Simulation summary

According to r²SCAN, trigonal BaAs₂O₆ (P3̄1m) has a density of 5.22 g/cm³, an energy above competing phases of -48 meV/atom and a cohesive energy of 4.67 eV/atom. According to r²SCAN, tetragonal Zn₁₈Ta₅ (P4/mmm) has a computed band gap of 0.0 eV. At the r²SCAN level, hexagonal CuIr (P6̄m2) shows a density of 16.08 g/cm³, an energy above competing phases of 122 meV/atom, a cohesive energy of 5.39 eV/atom and a states at Fermi level of 0.85 per eV per atom. Experimentally, Co4CeB4 (P42/nmc) has a volume of 10.04 Å³/atom (diffraction). According to r²SCAN, tetragonal Co₄CeB₄ (P4₂/nmc) has a volume of 10 Å³/atom.